Simulation summary

| Compound | Symmetry | System | Method | Calculated band gap Eg [eV] | measured |
|---|---|---|---|---|---|
| GaBaSi | No. 187 | using the BaCuSi cell parameters | HSE12 | 0.00 | - |
| Pb2SnSe3 | Imm2 | - | DFT-PBEsol | 0.00 | Pb2SnSe3 (alloy, Fm-3m): band gap = 0.1 eV (film, doped, 2 K, infrared Landau-level magneto-spectroscopy) |
| zircon-type lutetium phosphate | No. 141 | at p = 16 GPa | DFT-HSE06 | 8.69 | LuPO4 (I41/amd) at ambient pressure: band gap = 8.27 eV (approximate value) |
| Pd2SiGeS8 | P-1 | - | rVV10 | 0.41 | - |